Simulation summary

With r2SCAN+U, we obtain for monoclinic FeVO(AsO4) (C2/c, monoclinic) a mean atomic volume of 12.0 Å³ per atom. With r2SCAN+rVV10, we obtain for orthorhombic Ba2Lu2S5 (Amm2, orthorhombic) a mean atomic volume of 26.5 Å³ per atom. With r2SCAN+U, we obtain for monoclinic K2NaNi3O6 (P2/m, monoclinic) a mean atomic volume of 13.1 Å³ per atom. With r2SCAN+rVV10, we obtain for monoclinic Cs2RbAu(N3)2 (C2/m, monoclinic) a mean atomic volume of 22.4 Å³ per atom. Calculations on rhombohedral ZnAlSbTe (R3m, rhombohedral) with r2SCAN+rVV10 yield a mean atomic volume of 28.7 Å³ per atom. Calculations on KY5Ag4O10 (R-3m) with DFT (r2SCAN) yield a mean atomic volume of 16.4 Å³ per atom. Calculations on tetragonal Fe2PtSn (I4/mmm, tetragonal) with DFT (r2SCAN) yield a mean atomic volume of 15.4 Å³ per atom. With hybrid DFT (HSE06), we obtain for tetragonal Sc2PtHgSn2 (P-4m2, tetragonal) a mean atomic volume of 22.8 Å³ per atom. With r2SCAN+rVV10, we obtain for orthorhombic LuYCl6 (Amm2, orthorhombic) a mean atomic volume of 23.3 Å³ per atom. With r2SCAN+U+rVV10, we obtain for triclinic FeWCl6 (P1, triclinic) a mean atomic volume of 24.3 Å³ per atom. Calculations on orthorhombic NaGeAsO5 (Pbam, orthorhombic) with DFT (r2SCAN) yield a mean atomic volume of 10.5 Å³ per atom. With DFT-PBE, we obtain for tetragonal DyOs4B4 (P4_2/n, tetragonal) a mean atomic volume of 12.7 Å³ per atom. With DFT (r2SCAN), we obtain for orthorhombic beryllium silicon nitride (Pca2_1, orthorhombic) a mean atomic volume of 8.3 Å³ per atom. As measured, BeSiN2 (Pna21) has a volume of 8.36 Å³/atom (diffraction). Calculations on alpha2-Ti3Ga with DFT-PBE yield a mean atomic volume of 16.4 Å³ per atom. As measured, it has a volume of 16.54 Å³/atom (diffraction). With DFT (r2SCAN), we obtain for RbAu2As (I41/amd) a mean atomic volume of 33.6 Å³ per atom. Calculations on rhombohedral PSN (R3m, rhombohedral) with r2SCAN+rVV10 yield a mean atomic volume of 13.6 Å³ per atom.